Calculated properties

* Ca3Ga2Sn2 [Immm, orthorhombic]: r2SCAN computed band-gap energy 0.00 eV
* MnF4 [Cmce, orthorhombic]: r2SCAN+U ρ 3.72 g/cm3, energy relative to the most stable decomposition products 57 meV per atom
* K2AgCrCl6 [P-3m1, trigonal]: r2SCAN+U+rVV10 max. atomic moment 2.75 Bohr magnetons, saturation magnetization 0.00 T, energetic preference for ferromagnetism over the lowest-lying alternative ordering -2 meV per magnetic atom
* Y2Rh3PtSi4 [Ibam, orthorhombic]: r2SCAN ρ 8.05 g/cm3, energy relative to the most stable decomposition products 25 meV per atom, cohesive energy Ec 6.06 eV atom⁻¹, Fermi-level density of states 0.39 per eV per atom
* U5Ge4 [P63/mcm, hexagonal]: r2SCAN magnetization M 1.66 μB per atom
* Ti2B2Sb [P-6m2, hexagonal]: PBE volume per atom 12.9 A^3/atom
* PbO [Pbcm]: PBE volume per atom 22.4 A^3/atom; vs lab value: volume 19.08 Å³/atom (diffraction)
* Hg3S2I2 [R-3m, rhombohedral]: r2SCAN magnetization M 0.00 μB per atom
* CsKSr2F6 [Pmc21, orthorhombic]: the learned potential PET-MAD (at r2SCAN's structures) MLIP formation energy -3.682 eV atom⁻¹, MLIP energy relative to the mixture or to the other trial 47 meV per atom, ML-potential pressure P at the DFT lattice parameters 0.1 GPa
* NiCl2 [Pnnm, orthorhombic]: r2SCAN+U+rVV10 largest altermagnetic splitting between spin-up and spin-down bands 0.52 eV, average altermagnetic (AM) splitting of opposite-spin bands 0.051 eV, energy of the lowest non-altermagnetic order relative to the lowest altermagnetic order 16.4 meV per magnetic atom
* MnPd2F6 [Pnnm]: r2SCAN+U max. atomic moment 4.18 Bohr magnetons, saturation magnetization 0.00 T, energetic preference for ferromagnetism over the lowest-lying alternative ordering -101 meV per magnetic atom
* SrCaRh4As4 [P4/mmm]: r2SCAN volume per atom 19.2 A^3/atom
* Ce2ReIr3 [P63/mmc, hexagonal]: PBE magnetization M 0.00 μB per atom
* CsCuTiSe3 [Cmc21, orthorhombic]: r2SCAN ρ 5.07 g/cm3, cohesive energy Ec 3.97 eV atom⁻¹
* ZnBe2MoN4 [I-4, tetragonal]: r2SCAN formation energy -0.69 eV atom⁻¹
* hexagonal Gd(OH)3: r2SCAN+rVV10 formation energy -2.11 eV atom⁻¹
* LaVSb3 [Pbcm]: r2SCAN ρ 7.02 g/cm3, energy relative to the most stable decomposition products 7 meV per atom, cohesive energy Ec 3.98 eV atom⁻¹, Fermi-level density of states 0.40 per eV per atom
* Cu2GaS2Br [I-4m2, tetragonal], gap: HSE06, wavelength: 589, thickness: 500: PBE with spin-orbit coupling, by independent particles and with the shift to HSE06's gap, at long wavelengths long-wavelength refractive index (IPA + SOC) 2.57, static birefringence Δn (IPA, with SOC) 0.067
* Rb7La2Co3 [R-3m, rhombohedral]: r2SCAN formation energy 0.04 eV atom⁻¹
* Ir2CuBe3 [P-3m1, trigonal]: r2SCAN formation energy -0.50 eV atom⁻¹
* ordered InI0.5Br0.5 [Amm2, orthorhombic]: DD-RSH-CAM with spin-orbit coupling computed band-gap energy 1.27 eV
* Cr3GeN [P-421m, tetragonal]: PBE max. atomic moment 1.25 Bohr magnetons, saturation magnetization 0.12 T, magnitude of the spin polarisation of the Fermi-level density of states 6 %
* Al3B2P5O20 [P21, monoclinic]: r2SCAN formation energy -2.69 eV atom⁻¹
* YScAs [P4/nmm]: PBE ρ 5.17 g/cm3, energy relative to the most stable decomposition products -6 meV per atom, cohesive energy Ec 4.81 eV atom⁻¹, Fermi-level density of states 0.81 per eV per atom
* Li4CoFe2O7 [C2]: r2SCAN+U ρ 3.40 g/cm3
* CaBe4CN2 [R-3m, rhombohedral]: r2SCAN computed band-gap energy 1.24 eV
* Sr2ZnO2Cl2 [I4/mmm, tetragonal]: r2SCAN formation energy -2.56 eV atom⁻¹
* Cs2FeCl6 [Fm-3m, cubic]: r2SCAN+U volume per atom 29.9 A^3/atom
* inverse perovskite Sr3SbN: PBE magnetization M 0.00 μB per atom
* NaMg3AlS5 [P1, triclinic]: r2SCAN+rVV10 formation energy -1.51 eV atom⁻¹
* Bi2Te [P-3m1]: PBE volume per atom 36.2 A^3/atom
* CaAu2Ge2 [I4/mmm, tetragonal]: r2SCAN ρ 9.41 g/cm3, energy relative to the most stable decomposition products 39 meV per atom, cohesive energy Ec 3.79 eV atom⁻¹, Fermi-level density of states 0.28 per eV per atom; vs lab value: density 9.58 g/cm³ (ThCr2Si2 type, X-ray density, X-ray diffraction)